Calculated properties

At the DD-PBE0 level, C4Cl3CoO4Si (space group R3) (+1.5% uniaxial strain along [11-20], other dimensions held) shows a theoretical band-gap energy of 7.49 eV.
At the HSE06 level, tetragonal Na2MnSiSe4 (space group No. 81) (+1% biaxial strain parallel to (100)) shows a theoretical band-gap energy of 2.93 eV.
At the HSE06+D3(BJ) level, trigonal VWS3Se (space group No. 156) (at a pressure of 8 GPa) shows a theoretical band-gap energy of 0.00 eV.
According to r2SCAN, Mo2InGaO8 (space group Imm2) (at 7.5 GPa) has a theoretical band-gap energy of 0.00 eV.
In the lab, YbNbO4 (C2/c) shows an optical gap of 4.9 eV (from a fit with excitons, not a Tauc plot, at room temperature, by diffuse reflectance, on a powder). At the r2SCAN level, tetragonal YbNbO4 (space group No. 141) (remark: 4f levels left out) shows a theoretical band-gap energy of 4.54 eV.
According to TASK, rhombohedral Y6WS12 (space group No. 148) has a theoretical band-gap energy of 1.13 eV.
At the PBE0 level, orthorhombic GeSc2S2Te2 (space group No. 44) shows a theoretical band-gap energy of 0.77 eV.
Experimentally, Si (phase not stated) has a band gap of 1.1 eV (indirect, bulk). At the GW (G₀W₀@PBEsol) level, monoclinic Si (space group No. 12) shows a theoretical band-gap energy of 0.73 eV.
According to r²SCAN+D3(BJ), monoclinic ZrTiSe2S2 (space group No. 10) (-0.75% biaxial strain parallel to (100)) has a theoretical band-gap energy of 0.23 eV.
According to HSE06, cubic CaSiCl6 (space group No. 225) has a theoretical band-gap energy of 3.76 eV.
According to r2SCAN, tetragonal TiMo5Ge2 (space group No. 115) (at a pressure of 8 GPa) has a theoretical band-gap energy of 0.00 eV.
According to LDA, Ti2PdNiSi4 (space group Pm) (on the lattice of Hf2PdNiSi4) has a theoretical band-gap energy of 0.00 eV.
At the PBEsol level, Ga4AlAsP4 (space group Imm2) (+2.25% shear strain between [100] and [010]) shows a theoretical band-gap energy of 1.25 eV.
At the GW (G₀W₀@PBEsol) level, monoclinic AuCl3 (space group No. 14) (at a pressure of 2 GPa) shows a theoretical band-gap energy of 2.54 eV.
According to DD-r²SCANH, tetragonal CO2 (space group No. 136) (at a pressure of 1.5 GPa) has a theoretical band-gap energy of 11.69 eV.
According to HSE06, Zr3GeO8 (space group I-42m) (+2.4% shear strain between [001] and [110]) has a theoretical band-gap energy of 5.77 eV.